compound; symmetry; system; observed; method; remark; result
Fe2Pt3; R-3m, #166; NM calculation; -; rev-vdW-DF2; -; "average DOS within approximately ±0.4 eV of the Fermi level 1.608 states/eV per atom; ΔE relative to the FM-initialized calculation 346.1 meV per Fe atom"
IrPtGeSi; P2_1/m, #11; -; -; GGA-PBEsol; -; cell volume per atom 15 A^3/atom
VGaP; P-62m; -; -; MACE-MPA-0 (machine-learned potential); -; lowest optical phonon frequency at Γ (imaginary shown as negative) 88.07 cm⁻¹
AlN; P6_3/mmc, #194; initial structure: NiAs type; -; PBE+D3(BJ); doubtful: it includes the strain energy of another functional's geometry; energy difference ΔE with respect to the P63/mmc phase 166.2 meV atom⁻¹
BaSrFeBiO6; F-43m, #216; at 4 gigapascals; -; GGA-PBEsol; not the ground state; highest spin magnetic moment among all atomic sites 2.278 μ_B
Ti3Co3Ge2Si; P-62m, #189; under biaxial strain of -0.5% in the (0001) plane; -; GGA-PBE; -; magnetic moment 0.1 μB per atom
TiNb3Si2C6; P3m1, #156; -; -; PET-OMAD-S (machine-learned potential); -; "elastic stiffness constant C44 41.52 GPa; polycrystalline Poisson's ratio ν (Hill average) 0.346; aggregate compressional wave velocity VP 7.471 km s⁻¹; isotropic aggregate VS 3.621 km s⁻¹; Debye temperature ΘD from the average sound velocity 520.2 K"
YInN2; Cmmm, #65; -; -; PET-OMAD-S (machine-learned potential); -; cell volume per atom 13 A^3/atom
In2NP; P3m1, #156; -; -; GGA-PBEsol; -; "mass per unit volume 5.662 g/cc; mean distance to the closest neighbouring atom 2.266 Å; cell length a 3.818 Å; cell length c 6.378 Å; average first-shell bond length around the In site 2.250 Å"
W2MoReTe8; Pmm2, #25; -; -; PET-OMat-S (machine-learned potential); doubtful: it includes the strain energy of another functional's geometry; formation energy from the elements -0.1 eV/atom
kotulskite (PdTe); P6_3/mmc, #194; -; a = 4.13, c = 5.66 Å (NiAs type, composition may deviate from nominal), density 9.18 g/cm³ (kotulskite, nickeline type); r²SCAN; -; "cell length a 4.184 Å; cell length c 5.738 Å; mass per unit volume 8.935 g/cc; mean distance to the closest neighbouring atom 2.809 Å"
CaZrO2I2; P4mm; at 2 GPa; -; PBE+D3(BJ); -; calculated smallest direct gap 2.290 eV
ErScAuGa; F-43m, #216; -; -; GGA-PBEsol; -; magnetic moment 0.6 μB per atom
Sr2ZrNbO6; P4/mmm, #123; at 6 gigapascals; -; GGA-PBEsol; -; "cell length a 4.031 Å; cell length c 8.078 Å; mass per unit volume 5.762 g/cc; mean distance to the closest neighbouring atom 2.171 Å; minimum first-shell distance around Zr 2.015 Å; maximum first-shell Zr–neighbour separation r_max 2.060 Å"
TaW2N3; Amm2, #38; -; -; MACE-MPA-0 (machine-learned potential); -; lowest optical phonon frequency at Γ (imaginary shown as negative) 103.8 cm⁻¹
Cd4SiS6; Cc, #9; shear strain of +1.5% between the [010] and [001] directions; -; PBE+D4; -; conduction-band effective mass 0.19 m_0
HfPd5; F-43m, #216; -; -; PET-OMat-S (machine-learned potential); -; cell volume per atom 16 A^3/atom
B2NP; P3m1, #156; -; -; LDA; -; cell volume per atom 10 A^3/atom
ordered Ta0.25Nb0.75N; P-6m2, #187; under biaxial strain of +0.5% in the (10-10) plane; -; GGA-PBEsol; -; "average DOS within approximately ±0.2 eV of the Fermi level 0.194 states/eV per atom; E_strained − E_unstrained 1.108 meV atom⁻¹; avg. in-plane stress (+ = tension) 3.440 GPa"
TlBi2; P6/mmm, #191; -; -; r²SCAN; -; "average DOS within approximately ±0.2 eV of the Fermi level 0.471 states/eV per atom; avg. Fermi velocity vF 10.63 10⁵ m/s"
HgSnSeTe; P4/mmm, #123; -; -; GGA-PBEsol; -; cell volume per atom 27 A^3/atom
In6As5Sb; Pm, #6; -; -; PET-MAD-S 1.6 (machine-learned potential); without LO-TO splitting; highest optical phonon frequency at Γ 214 cm⁻¹
Co3Ni2Si10; R-3m, #166; -; -; GGA-PBEsol; -; average DOS within approximately ±0.4 eV of the Fermi level 0.208 states/eV per atom
SnGe2SiO8; C2/m; -1% uniaxial strain along [001]; -; HSE06@PBE; -; calculated band gap 3.7 eV
Ag2PdH2; I4/mmm, #139; -; -; rSCAN; -; average DOS within approximately ±0.2 eV of the Fermi level 0.160 states/eV per atom
HfZrTi2O8; P2, #3; -; -; LDA; doubtful; hole effective mass (harmonic mean over directions) 1.633 m_0
hexagonal InN; -; -; InN (F-43m): highest zone-centre phonon 457 cm⁻¹ (film, Raman scattering); GGA-PBE; without LO-TO splitting; highest optical phonon frequency at Γ 544 cm⁻¹
HfTaC2; P4/mmm, #123; at 20 gigapascals; -; LDA; -; cell volume per atom 11 A^3/atom
CsAg3O2; P-3m1, #164; -; -; PET-MAD-S 1.6 (machine-learned potential); -; lowest optical phonon frequency at Γ (imaginary shown as negative) 33.41 cm⁻¹
ordered GeTe0.75Se0.25; -; sheet; -; GGA-PBE; -; conduction band minimum below the vacuum level 3.4 eV
InSbSe3; -; sheet, lattice fixed to that of BiSbSe3; -; LDA; -; calculated smallest direct gap 1.164 eV
Pd2Ni2SeSTe2; P3m1, #156; -; -; GGA-PBEsol; doubtful: it includes the strain energy of another functional's geometry; formation energy from the elements -0.2 eV/atom